crystal & space group & functional & remark & result & lab value \\
\hline
LiTmZrSe4 & P4122 & DFT-HSE06 & 4f levels left out & computed smallest valence-to-conduction band separation at the same k-point 1.78 eV & - \\
Li2Ga2Ge2Si10Se2S & P-3m1 & DFT-HSE06 & - & computed smallest valence-to-conduction band separation at the same k-point 1.29 eV & - \\
Mg5Al2Te4Se4 & I-4m2 & DFT-HSE06 & - & computed smallest valence-to-conduction band separation at the same k-point 2.83 eV; computed energy gap including spin-orbit interaction 2.65 eV & - \\
Sn$_2$SrO$_3$ & Pcca & DFT-HSE06 & - & computed smallest valence-to-conduction band separation at the same k-point 2.99 eV & - \\
příbramite (CuSbSe2) & Pnma & DFT-HSE06 & - & computed smallest valence-to-conduction band separation at the same k-point 1.07 eV & - \\
HfLiRbS$_3$ & Cmcm & DFT-HSE06 & - & computed smallest valence-to-conduction band separation at the same k-point 2.67 eV & - \\
InK$_2$IO$_6$ & Fm$\bar{3}$m & DFT-HSE06 & - & computed smallest valence-to-conduction band separation at the same k-point 0.97 eV & - \\
CrZnF$_7$ & Imma & DFT-HSE06 & - & computed smallest valence-to-conduction band separation at the same k-point 2.08 eV & - \\
powellite (calcium molybdenum oxide) & - & DFT-HSE06 & - & computed smallest valence-to-conduction band separation at the same k-point 4.88 eV & band gap = 3.87 eV (powder, optical band gap) \\
inverse spinel magnesium gallium oxide & Imma & DFT-HSE06 & - & computed smallest valence-to-conduction band separation at the same k-point 4.53 eV; computed energy gap including spin-orbit interaction 4.52 eV & - \\
ZrBa$_4$O$_6$ & R$\bar{3}$c & r2SCAN0 & - & computed smallest valence-to-conduction band separation at the same k-point 5.52 eV; D$_{calc}$ 6.12 g/cm3; E$_{hull}$ (compound itself excluded from the hull) 57 meV atom⁻¹ & - \\
LiSrAl2N3 & C2/m & DFT-HSE06 & - & computed smallest valence-to-conduction band separation at the same k-point 4.20 eV; computed energy gap including spin-orbit interaction 4.20 eV; D$_{calc}$ 3.75 g/cm3; E$_{hull}$ (compound itself excluded from the hull) 59 meV atom⁻¹ & - \\